Computed values

Task: estimate the r²SCAN+rVV10 result for S4SnTi (space group P-3m1) (biaxial ε_∥ = +1.2%, (0001) plane).
Answer: calculated smallest direct gap 0.615 eV

Task: estimate the PBEsol result for S (space group P3121).
Answer: mean electron mass 1.46 m_e

Q: What does PBEsol give for WN2 (space group Fd-3m) (+4.5% uniaxial strain along [001])?
A: The volume is 25.7 Å³/atom.
When unstrained WN2 (R-3m) is measured, the volume is 13.18 Å³/atom (diffraction).

Task: estimate the PBEsol result for BiSSbTe2 (space group Pm) (biaxial ε_∥ = +1.5%, (001) plane).
Answer: volume 30.9 Å³/atom

Q: What does PBEsol give for Heusler MnNi2Sn (space group Fm-3m) (uniaxial strain ε = -2% along [110])?
A: The net moment is 0.98 μB/atom.
In experiments on unstrained MnNi2Sn (Fm-3m), the saturation moment per atom is 1.02 μB.

Task: estimate the GW (G₀W₀@PBEsol) result for Bi2CaMg2 (space group P-3m1) (uniaxial strain ε = -0.5% along [1-100]).
Answer: calculated band gap 1.06 eV

Q: What does PBE+SOC give for Be4PbSSe4 (space group Imm2) (remark: doubtful: it includes the strain energy of another functional's geometry)?
A: The energy of formation is -0.62 eV/atom.

Task: estimate the PBE result for GaInN2 (space group P3m1).
Answer: elastic constant C33 283.6 GPa, elastic constant C44 59.18 GPa, Poisson's ratio (Hill average) 0.286, Vickers hardness (empirical estimate) 10.51 GPa, longitudinal speed of sound in a polycrystal 6.038 km/s and transverse speed of sound in a polycrystal 3.304 km/s

Task: estimate the r2SCAN result for F9Fe2Mn (space group C2/m).
Answer: net moment 1.17 μB/atom

Q: What does PBEsol give for Ge6HfSi5 (space group P-4m2)?
A: The energy of formation is 0.16 eV/atom.

Q: What does PBE give for Bi2GaInO6 (space group P-6m2) (remark: doubtful: it includes the strain energy of another functional's geometry)?
A: The energy of formation is -1.34 eV/atom.

Q: What does LDA give for Hf2N6TaZr3 (space group P3m1) (biaxial ε_∥ = -1.5%, (0001) plane)?
A: The calculated band gap is 0.00 eV.

Task: estimate the HSE06 result for Pb2SeTe (space group R-3m).
Answer: calculated band gap 0.82 eV
In experiments on PbSe0.5Te0.5 (alloy, Fm-3m), the band gap is 0.3 eV (300 K, optical gap).

Task: estimate the LDA result for Co2Te3 (space group R-3).
Answer: density of states within about 0.2 eV of the Fermi level 0.823 states/eV per atom, spin polarisation near the Fermi level -10.39 % and largest spin moment on one atom 0.249 μB

Q: What does r2SCAN give for Ba2O6ReZn (space group Fm-3m)?
A: The largest spin moment on one atom is 0.800 μB.

Task: estimate the WC result for Hf2O8VW (space group Cmmm).
Answer: energy of formation -2.97 eV/atom

Task: estimate the LDA result for copper(II) metasilicate (space group Pmn2_1) (at p = 2 GPa).
Answer: calculated band gap 0.00 eV
In the lab, CuSiO3 (dehydrated dioptase, R-3) at ambient pressure shows a band gap of 3.52 eV (powder, 300 K, UV-VIS reflectance).

Task: estimate the PET-OMat-S (machine-learned potential) result for FeMn2PtZn4 (space group Pmmm) (uniaxial strain ε = +2% along [100]).
Answer: energy relative to the unstrained cell 2.292 meV/atom and uniaxial stress, positive in tension 2.498 GPa

Task: estimate the PBE result for barium yttrium niobate (space group Fm-3m) (+1.5% biaxial (110) strain at constant perpendicular cell length).
Answer: energy relative to the unstrained cell 6.084 meV/atom and mean in-plane stress, positive in tension 4.402 GPa

Task: estimate the PBE result for Mn2OS (space group P21/m) (-2.4% biaxial strain in the (100) plane) (remark: doubtful: the gap is so narrow that the bands may be crossed or inverted).
Answer: calculated smallest direct gap 0.224 eV

Task: estimate the PBEsol result for RuCo2Ni2Si10 (space group R-3m) (-2% biaxial strain in the (0001) plane).
Answer: volume 12.7 Å³/atom

Q: What does PBE+D3(BJ) give for GeSSe (space group P3m1)?
A: The volume is 20.8 Å³/atom.

Task: estimate the r²SCAN+D3(BJ) result for wurtzite aluminium nitride.
Answer: volume 10.3 Å³/atom
In the lab, it shows a volume of 10.43 Å³/atom (diffraction).

Task: estimate the SevenNet-0 (machine-learned potential) result for Al4CoNiPt2 (space group Pm).
Answer: bulk modulus 121 GPa